First-principles data

Experimentally, CdF2 (Fm-3m) has a refractive index of 1.53 (at 5500 nm).
Task: estimate the B3LYP result for fluorite CdF₂ (Fm3̄m) (remark: of the electrons alone, at long wavelengths).
Answer: refractive index (RI) 1.59 and optical anisotropy Δn 0.000

In experiments on SrF2 (Fm-3m), the refractive index is 1.442 (at 589 nm, 298 K).
Task: estimate the r²SCAN0 result for cubic SrF₂ (remark: of the electrons alone, at long wavelengths).
Answer: refractive index (RI) 1.44 and optical anisotropy Δn 0.000

Q: What does PBE0 give for Cs₂W₃O₁₂Te (P6₃) (remark: of the electrons alone, at long wavelengths)?
A: The refractive index (RI) is 1.93 and the optical anisotropy Δn is 0.143.

Q: What does PBE give for Ba3V4O13 (C2/c) (remark: it relaxed far from the starting structure; of the electrons alone, at long wavelengths)?
A: The refractive index (RI) is 1.85 and the optical anisotropy Δn is 0.0550.

Task: estimate the revPBE result for BaN₆ (P2₁/m) (remark: of the electrons alone, at long wavelengths).
Answer: refractive index (RI) 1.69 and optical anisotropy Δn 0.311

Q: What does r²SCANh give for BaSm2ZnO5 (Pnma) (remark: of the electrons alone, at long wavelengths)?
A: The refractive index (RI) is 2.03 and the optical anisotropy Δn is 0.0244.

Measurements on Bi4Si3O12 (I-43d) find a refractive index of 2.05 (at 589 nm).
Task: estimate the r2SCAN result for eulytite (Bi₄Si₃O₁₂) (at the r2SCAN+D4 geometry) (remark: of the electrons alone, at long wavelengths).
Answer: refractive index (RI) 1.99 and optical anisotropy Δn 0.000

Measurements on TaKO3 (Pm-3m) find a refractive index of 2.14 (single crystal, long-wavelength electronic limit n_inf, extrapolated).
Q: What does r2SCAN give for TaKO₃ (Pm3̄m) (remark: of the electrons alone, at long wavelengths)?
A: The refractive index (RI) is 2.21.

Task: estimate the r2SCAN result for corundum-type Ta₂Mg₄O₉ (P3̄c1) (remark: of the electrons alone, at long wavelengths).
Answer: refractive index (RI) 1.88 and optical anisotropy Δn 0.0170

Experimentally, SiC (F-43m) has a refractive index of 2.6446 (β, at 616 nm). Experimentally, SiC (phase not stated) has a size of the birefringence of 0.043 (single crystal, at 589 nm).
Q: What does r²SCAN with independent particles and HSE06's gap, at 589 nm give for β-SiC (r²SCAN-relaxed geometry)?
A: The refractive index (RI) is 2.54 and the optical anisotropy Δn is 0.000.

In experiments on ZnSiAs2 (I-42d), the refractive index is 3.19 (chalcopyrite, at 10600 nm).
Task: estimate the r²SCAN+D3 result for chalcopyrite ZnSiAs₂ (I4̄2d) (remark: of the electrons alone, at long wavelengths).
Answer: refractive index (RI) 3.30 and optical anisotropy Δn 0.0316

In experiments on NaIO4 (I41/a), the refractive index is 1.705 (powder, at 589 nm, in the basal plane, grain immersion in white light).
Task: estimate the PBE0 result for scheelite-type NaIO4 (I41/a) (remark: of the electrons alone, at long wavelengths).
Answer: refractive index (RI) 1.65 and optical anisotropy Δn 0.0364

Measurements on Be2SiO4 (R-3) find a refractive index of 1.654 (phenacite, at 589 nm, single listed index) and a size of the birefringence of 0.016 (phenakite, single crystal, at 589 nm).
Q: What does revPBE give for phenakite (Be₂SiO₄) (remark: of the electrons alone, at long wavelengths)?
A: The refractive index (RI) is 1.69 and the optical anisotropy Δn is 0.0166.

In experiments on LiBr (Fm-3m), the refractive index is 1.78 (rocksalt, single crystal).
Q: What does r²SCAN+D3 give for rock-salt LiBr (Fm-3m) (remark: of the electrons alone, at long wavelengths)?
A: The refractive index (RI) is 1.81 and the optical anisotropy Δn is 0.000.

As measured, ZnBaF4 (Cmc21) has a refractive index of 1.514 (at 1060 nm, greatest principal value).
Task: estimate the r²SCAN+D3 result for ZnBaF₄ (Cmc2₁) (remark: of the electrons alone, at long wavelengths).
Answer: refractive index (RI) 1.56 and optical anisotropy Δn 0.0309

As measured, CuI (F-43m) has a refractive index of 2.346 (marshite, at 589 nm, natural crystal).
Q: What does HSE06+D3 give for γ-CuI (F4̄3m) (remark: of the electrons alone, at long wavelengths)?
A: The refractive index (RI) is 2.27 and the optical anisotropy Δn is 0.000.

Measurements on SnS (Pnma) find a refractive index of 3.6 (single crystal, doped, infrared reflectivity).
Q: What does HSE06 give for alpha-SnS (Pnma) (remark: of the electrons alone, at long wavelengths)?
A: The refractive index (RI) is 3.34 and the optical anisotropy Δn is 0.236.

Q: What does PBE+D3 give for orthorhombic Ta₂CaO₆ (remark: of the electrons alone, at long wavelengths)?
A: The refractive index (RI) is 2.22 and the optical anisotropy Δn is 0.208.

Task: estimate the HSE06 result for Cr₂ZnO₄ (Fd3̄m) (remark: of the electrons alone, at long wavelengths).
Answer: refractive index (RI) 2.09 and optical anisotropy Δn 0.000

Experimentally, LiH (Fm-3m) has a refractive index of 1.9 (prism indices at 436-589 nm extrapolated to infinite wavelength).
Q: What does r²SCANh give for LiH (Fm3̄m) (remark: of the electrons alone, at long wavelengths)?
A: The refractive index (RI) is 1.95 and the optical anisotropy Δn is 0.000.

In the lab, MgS (Fm-3m) shows a refractive index of 2.271 (at 589 nm, 298 K).
Task: estimate the HSE06+D3 result for rock-salt MgS (Fm-3m) (remark: of the electrons alone, at long wavelengths).
Answer: refractive index (RI) 2.23 and optical anisotropy Δn 0.000

Q: What does r²SCAN0 give for CuPbAsS₃ (Pmn2₁) (remark: of the electrons alone, at long wavelengths)?
A: The refractive index (RI) is 2.62 and the optical anisotropy Δn is 0.137.

Task: estimate the HSE06 result for LiNb3O8 (P21/c) (remark: of the electrons alone, at long wavelengths).
Answer: refractive index (RI) 2.17 and optical anisotropy Δn 0.0960

When PbWO4 (I41/a) is measured, the refractive index is 2.2 (at emission maximum, 420-425 nm) and the size of the birefringence is 0.08 (stolzite, at 589 nm).
Q: What does PBEsol give for scheelite-type PbWO4 (I41/a) (remark: of the electrons alone, at long wavelengths)?
A: The refractive index (RI) is 2.25 and the optical anisotropy Δn is 0.0713.